DFT results

formula, space group, functional, result, experiment
orthorhombic AlBiTeO₆, #33, "a calculation of effective masses (r²SCAN on HSE06's structure, without spin-orbit coupling)", mean hole mass in r2SCAN 1.61 mₑ; density-of-states mass of the electrons 1.94 mₑ; electron mass in the lightest direction 0.93 mₑ; electron mass in the heaviest direction 1.62 mₑ; electrons' distance to the next band at their edge 0.36 eV; density-of-states mass of the holes 1.61 mₑ, -
tetragonal Nb₂Se, #129, r²SCAN+D4, volume 19.2 Å³/atom, Nb2Se (C2/m): volume = 18.51 Å³/atom (diffraction)